DFT results

| Formula | Symmetry | Case | Method | Remark | Result | experiment |
|---|---|---|---|---|---|---|
| Sr2Ag2SiGe | Pmm2 | - | DFT (PBEsol) | - | ρ 5.796 g/cm³; nearest-neighbor distance averaged over all atoms 2.834 Å; a-axis length 3.879 Å; cell length b 4.577 Å; c-axis lattice parameter 7.935 Å; ⟨d⟩ from the Ag site to its 3 NNs 2.644 Å | - |
| TaNbC2 | Imma | - | DFT (PBEsol) | - | ρ 11.28 g/cm³; nearest-neighbor distance averaged over all atoms 2.217 Å; a-axis length 6.284 Å; cell length b 8.887 Å; c-axis lattice parameter 6.285 Å | - |
| Ta3NbNi8 | P3m1 | - | DFT (PBEsol) | - | ρ 12.28 g/cm³; nearest-neighbor distance averaged over all atoms 2.471 Å; a-axis length 4.736 Å; c-axis lattice parameter 7.697 Å; ⟨d⟩ from the Ni site to its 6 NNs 2.369 Å | - |
| niobium (Nb) | Fm$\bar{3}$m | - | DFT (PBE) | - | ρ 8.255 g/cm³; nearest-neighbor distance averaged over all atoms 2.979 Å; a-axis length 4.212 Å; ⟨d⟩ from the Nb site to its 12 NNs 2.979 Å | Nb (cubic, Im-3m): density 8.57 g/cm³ (298 K) |
| LaGe$_{2}$TaO$_{8}$ | I$\bar{4}$m2 | - | DFT (PBE) | - | ρ 6.312 g/cm³; nearest-neighbor distance averaged over all atoms 1.860 Å; a-axis length 7.045 Å; c-axis lattice parameter 6.288 Å; ⟨d⟩ from the Ge site to its 4 NNs 1.782 Å | - |
| Cu$_{2}$NbBiO$_{6}$ | R$\bar{3}$ | - | DFT (PBE) | - | ρ 6.629 g/cm³; nearest-neighbor distance averaged over all atoms 1.953 Å; a-axis length 5.427 Å; c-axis lattice parameter 15.46 Å; ⟨d⟩ from the Cu site to its 3 NNs 1.893 Å | - |
| YGaAlN$_{3}$ | P2$_{1}$ | - | DFT (PBE) | - | ρ 4.810 g/cm³; nearest-neighbor distance averaged over all atoms 1.973 Å | - |
| W$_{3}$SnS$_{3}$Se$_{5}$ | P3m1 | - | PBE+D3(BJ) | - | ρ 8.019 g/cm³; nearest-neighbor distance averaged over all atoms 2.522 Å; a-axis length 3.316 Å; c-axis lattice parameter 25.26 Å; ⟨d⟩ from the Sn site to its 6 NNs 2.636 Å | - |
| BC8 germanium | - | - | DFT (PBE) | - | ρ 5.489 g/cm³; nearest-neighbor distance averaged over all atoms 2.477 Å; a-axis length 7.058 Å; shortest Ge nearest-neighbor distance 2.477 Å | density 5846 kg/m³, or 5.846 g/cm³ (δ, cubic, metastable, decompressed from high pressure), a = 6.932 Å |
| Pt$_{2}$IrIn | P4/mmm | - | DFT (PBEsol) | - | ρ 18.47 g/cm³; nearest-neighbor distance averaged over all atoms 2.776 Å; a-axis length 3.926 Å; c-axis lattice parameter 4.066 Å; ⟨d⟩ from the Ir site to its 12 NNs 2.810 Å | - |
| Au2InSb | P21/m | - | DFT (PBE) | - | ρ 11.32 g/cm³; nearest-neighbor distance averaged over all atoms 2.838 Å; a-axis length 5.654 Å; cell length b 5.771 Å; c-axis lattice parameter 5.753 Å; conventional unit-cell parameter β 99.86 degrees | - |
| BaZr3 | Fm-3m | - | DFT (PBEsol) | - | ρ 6.792 g/cm³; nearest-neighbor distance averaged over all atoms 3.196 Å; a-axis length 7.380 Å; ⟨d⟩ from the Zr site to its 8 NNs 3.196 Å | - |
| B2 MnNi | Pm-3m | +1.2% biaxial strain in the (110) plane | DFT (PBE) | not the ground state | ρ 7.658 g/cm³; nearest-neighbor distance averaged over all atoms 2.502 Å; min. Ni–1NN distance 2.502 Å; largest Ni–ligand distance in the first coordination shell 2.538 Å; lattice strain perpendicular to the (110) planes -0.947 % | - |
| RuNb$_{4}$VN$_{6}$ | P3m1 | - | DFT (PBEsol) | - | ρ 8.379 g/cm³; nearest-neighbor distance averaged over all atoms 2.129 Å; a-axis length 3.102 Å; c-axis lattice parameter 14.45 Å; ⟨d⟩ from the Ru site to its 6 NNs 2.116 Å | - |
| ordered Hg$_{0.5}$Zn$_{0.5}$Te | P$\bar{4}$m2 | - | DFT (PBEsol) | - | ρ 6.984 g/cm³; nearest-neighbor distance averaged over all atoms 2.682 Å; a-axis length 4.431 Å; c-axis lattice parameter 6.311 Å; ⟨d⟩ from the Hg site to its 4 NNs 2.802 Å | - |
| Sc$_{6}$Se$_{2}$Te$_{7}$ | C2/m | - | r2SCAN+D3(BJ) | - | ρ 5.063 g/cm³; nearest-neighbor distance averaged over all atoms 2.753 Å; a-axis length 7.051 Å; cell length b 12.22 Å; c-axis lattice parameter 10.30 Å; conventional unit-cell parameter β 102.5 degrees | - |
| HfSi$_{5}$N$_{8}$ | Pm | - | DFT (PBE) | - | ρ 4.390 g/cm³; nearest-neighbor distance averaged over all atoms 1.761 Å; a-axis length 7.831 Å; cell length b 3.005 Å; c-axis lattice parameter 7.872 Å; conventional unit-cell parameter β 118.4 degrees | - |
| HfZrW$_{2}$Cr$_{2}$ | Imm2 | - | DFT (PBEsol) | - | ρ 12.63 g/cm³; nearest-neighbor distance averaged over all atoms 2.706 Å; a-axis length 5.106 Å; cell length b 5.270 Å; c-axis lattice parameter 7.246 Å; ⟨d⟩ from the Cr site to its 6 NNs 2.570 Å | - |
| beta-AuCd | - | -0.5% biaxial strain parallel to (110) | DFT (r2SCAN) | - | ρ 13.64 g/cm³; nearest-neighbor distance averaged over all atoms 2.893 Å; min. Au–1NN distance 2.893 Å; largest Au–ligand distance in the first coordination shell 2.912 Å; lattice strain perpendicular to the (110) planes 0.463 % | unstrained AuCd (trigonal, P31m): density 14.02 g/cm³ (298 K, X-ray density, X-ray diffraction) |
| KCl | Fm-3m | at 3 GPa | r2SCAN+D3(BJ) | - | ρ 2.276 g/cm³; nearest-neighbor distance averaged over all atoms 3.007 Å; average distance from the K site to its first coordination shell 3.007 Å | KCl (sylvite, Fm-3m) at ambient pressure: density 2 g/cm³ (specific gravity, rounded) |
| MgSnO$_{2}$ | P2$_{1}$/m | - | DFT (PBEsol) | - | ρ 4.570 g/cm³; nearest-neighbor distance averaged over all atoms 2.035 Å; a-axis length 4.979 Å; cell length b 3.516 Å; c-axis lattice parameter 7.460 Å; conventional unit-cell parameter β 103.1 degrees | - |
| MoGe$_{3}$ | Pm$\bar{3}$n | - | DFT (PBE) | - | ρ 7.988 g/cm³; nearest-neighbor distance averaged over all atoms 2.611 Å; a-axis length 5.072 Å; ⟨d⟩ from the Mo site to its 12 NNs 2.835 Å | - |
| MgIr$_{2}$Ge | Fm$\bar{3}$m | - | DFT (r2SCAN) | - | ρ 14.16 g/cm³; nearest-neighbor distance averaged over all atoms 2.637 Å; a-axis length 6.089 Å; ⟨d⟩ from the Ge site to its 8 NNs 2.637 Å | - |
| NaBiO$_{2}$ | P6$_{3}$/mmc | - | DFT (PBE) | - | ρ 5.625 g/cm³; nearest-neighbor distance averaged over all atoms 2.218 Å; a-axis length 3.662 Å; c-axis lattice parameter 13.42 Å; ⟨d⟩ from the Na site to its 2 NNs 2.146 Å | - |
| GaBP2 | P-4m2 | - | DFT (PBEsol) | - | ρ 3.825 g/cm³; nearest-neighbor distance averaged over all atoms 2.103 Å; a-axis length 3.472 Å; c-axis lattice parameter 5.132 Å; ⟨d⟩ from the Ga site to its 4 NNs 2.290 Å | - |
| ilmenite AgSbO3 | R-3 | - | DFT (PBEsol) | - | ρ 6.757 g/cm³; nearest-neighbor distance averaged over all atoms 2.076 Å; a-axis length 5.370 Å; c-axis lattice parameter 16.39 Å; ⟨d⟩ from the Ag site to its 6 NNs 2.499 Å | a = 5.327 Å (powder, X-ray diffraction) |
| Al$_{3}$BP$_{3}$Sb | P3m1 | - | DFT (PBEsol) | - | ρ 3.185 g/cm³; nearest-neighbor distance averaged over all atoms 2.312 Å; a-axis length 3.783 Å; c-axis lattice parameter 12.89 Å; ⟨d⟩ from the Al site to its 4 NNs 2.396 Å | - |
| RbYHf2O6 | P4/mmm | - | DFT (PBE) | - | ρ 7.527 g/cm³; nearest-neighbor distance averaged over all atoms 2.206 Å; a-axis length 4.099 Å; c-axis lattice parameter 8.239 Å; ⟨d⟩ from the Rb site to its 12 NNs 3.072 Å | - |
| SiGe$_{2}$N$_{4}$ | R3m | - | DFT (PBE) | - | ρ 5.626 g/cm³; nearest-neighbor distance averaged over all atoms 1.886 Å; a-axis length 5.766 Å; c-axis lattice parameter 14.11 Å; average distance from the Si site to its first coordination shell 1.893 Å | - |
| Cd5S3Se2 | R3m | - | DFT (r2SCAN) | - | ρ 5.056 g/cm³; nearest-neighbor distance averaged over all atoms 2.576 Å; a-axis length 4.233 Å; c-axis lattice parameter 51.83 Å; ⟨d⟩ from the Cd site to its 4 NNs 2.593 Å | - |
| B2 HfRu | Pm-3m | - | DFT (PBEsol) | - | ρ 14.03 g/cm³; nearest-neighbor distance averaged over all atoms 2.780 Å; a-axis length 3.210 Å; ⟨d⟩ from the Hf site to its 8 NNs 2.780 Å | a = 3.225 Å (diffraction) |
| rocksalt tin(II) telluride | Fm$\bar{3}$m | - | DFT (PBEsol) | - | ρ 6.573 g/cm³; nearest-neighbor distance averaged over all atoms 3.145 Å; a-axis length 6.290 Å; ⟨d⟩ from the Sn site to its 6 NNs 3.145 Å | density 6.15 g/cm³ (solid at the melting point), a = 6.32 Å (room-temperature powder XRD) |